Computed values

AM05 predicts that TiCoGe2 in Pmn21 has a formation energy of -0.37 eV per atom. rev-vdW-DF2 gives TiSnS2Se2 in Pm a volume of 23.5 Å³ per atom. DFT (PBEsol) predicts that La3Ti2N3O4 in I-4m2 (-4.5% biaxial strain in the (001) plane) has a volume of 12.5 Å³ per atom. DFT (PBEsol) predicts that Sn2PO4Cl in Ama2, no. 40 has a lattice constant a of 13.08 Å, a lattice constant b of 8.892 Å, a lattice constant c of 4.753 Å, a density of 4.421 g/cm³, a mean distance to the nearest neighbour of 1.886 Å and a shortest distance from O to its first shell of neighbours of 1.538 Å. Experimentally, Sn2PO4Cl (Ama2) has a = 13.52, b = 8.673, c = 4.74 Å (diffraction, on the paper's own axes). HSE06@PBE gives a 2D sheet of In2SeS (under an in-plane biaxial strain of +2.4%) (remark: doubtful) an ionization energy of 6.62 eV. SevenNet-l3i5 (machine-learned potential) predicts that GaAlO3 in R3c (-1% uniaxial strain along [0001]) has an energy relative to the unstrained cell of 0.965 meV/atom and a uniaxial stress, positive in tension of -3.292 GPa. LAK gives Pb2Cs2Br3I3 in Cmmm, no. 65 a calculated smallest direct gap of 1.919 eV. Experiment gives Pb2Cs2Br3I3 (alloy, Pnma) a band gap of 2.17 eV (film, 295 K, optical absorption). SCAN predicts that AuNa3O in Pm-3m, no. 221 has a volume of 18.6 Å³ per atom.